First-principles data

According to AM05, ZnPtAs (zinc platinum arsenide) in F-43m, No. 216 (remark: without LO-TO splitting) has a highest-frequency Γ mode without LO–TO splitting of 165 1/cm.
At the HSE06 level, VFeF6 (vanadium iron fluoride) in R-3, No. 148 ((0001)-plane biaxial strain: +2%) shows a magnetic moment of 0.4 μ_B/atom.
According to HSE06+D3(BJ), Ba2TeBr2 in R-3m has an atomic volume of 40 A^3/atom.
According to LDA, HfSc3Ni2 intermetallic in Fmm2, No. 42 (remark: doubtful: it includes the strain energy of another functional's geometry) has a ΔEf of -0.3 eV per atom.
According to HSE06+BSE, hexagonal LiO (+1.6% (0001) biaxial strain, out-of-plane dimension fixed) has a lowest direct exciton binding energy of 2.569 eV and a lowest dipole-allowed exciton energy of 3.584 eV.
According to rVV10, MgPt3Se8 (magnesium platinum selenide) in R-3m, No. 166 (remark: without LO-TO splitting) has a highest-frequency Γ mode without LO–TO splitting of 246 1/cm.
At the HSE06 level, VNi6Bi in P4/mmm (-3% biaxial strain in the (001) plane, other dimensions held) (remark: without LO-TO splitting) shows a highest-frequency Γ mode without LO–TO splitting of 316 1/cm.
According to PET-OMAD-S (machine-learned potential), TiIrRhPt intermetallic in Pmmm, No. 47 (uniaxial strain ε = +3% along [100]) has an atomic volume of 14 A^3/atom.
At the PBEsol level, BaHgAsH in P4/nmm, No. 129 shows an average DOS within approximately ±0.2 eV of the Fermi level of 0.136 states/eV per atom, a G_VRH of 18.45 GPa, a Young's modulus E in the Hill approximation of 48.15 GPa, a C11 of 89.09 GPa, a C12 of 25.28 GPa and a C13 of 33.95 GPa.
According to HSE06, LaNbO4 in I41/a (+0.8% biaxial strain in the (001) plane) has an atomic volume of 14 A^3/atom. In the lab, unstrained LaNbO4 (C2/c) shows a volume of 13.85 Å³/atom (diffraction).
According to r2SCAN, BaSrBi2S5 in Cm has an atomic volume of 30 A^3/atom.
According to r2SCAN-L, Ta4Rh3Au5 intermetallic in Cm, No. 8 has an atomic volume of 17 A^3/atom.
According to HSE06, Zr3Ti2NbN6 (zirconium titanium niobium nitride) in P3m1, No. 156 (remark: doubtful: it includes the strain energy of another functional's geometry) has a ΔEf of -1.7 eV per atom.
At the LDA level, WMo2S5Te in Cm, No. 8 shows an atomic volume of 19 A^3/atom.
At the r2SCAN level, Sr2RuZnO6 (strontium ruthenium zinc oxide) in C2/m, No. 12 shows a computed band gap of 0.0 eV.
According to r2SCAN, Cs3RbPd2Se4 (cesium rubidium palladium selenide) in C2, No. 5 (remark: doubtful: the k-mesh, or the interpolation on it, may be too coarse) has an ε(0) of 9.
According to DD-r2SCANH, Si2N2O in Cmc21, No. 36 ((100)-plane biaxial strain: -1.6%) has a computed smallest valence-to-conduction band gap at the same k-point of 8.325 eV.
At the PBEsol level, CuPtF6 (copper platinum fluoride) in R-3, No. 148 (uniaxial strain ε = +1% along [0001]) shows a lowest zone-centre optic mode frequency (negative when imaginary) of 119.4 1/cm.
At the SCAN level, L12 Au3Ni in Pm-3m shows an atomic volume of 15 A^3/atom.
According to PET-OMat-S (machine-learned potential), Sr3CaO4 (strontium calcium oxide) in Pm-3m, No. 221 (uniaxial strain ε = -1% along [001]) has an atomic volume of 17 A^3/atom.
At the HSE12 level, YZrAs2 in C2/m shows an average DOS within approximately ±0.4 eV of the Fermi level of 0.329 states/eV per atom.
At the PBEsol level, TaNb3C4 (tantalum niobium carbide) in Pm-3m, No. 221 shows an atomic volume of 11 A^3/atom.
According to r2SCAN+SOC, HfMoSi2C4 in P3m1, No. 156 (+2% (0001) biaxial strain, out-of-plane dimension fixed) has a total energy per atom referenced to zero strain of 13.89 meV per atom and a mean biaxial stress (tension positive) of 8.621 GPa.
According to HSE06, BaTiS3 (barium titanium sulfide) in P4mm, No. 99 has a computed band gap of 0.4 eV. Experimentally, BaTiS3 (hexagonal room-temperature phase, P63cm) has a band gap of 0.3 eV (300 K, scanning tunnelling spectroscopy).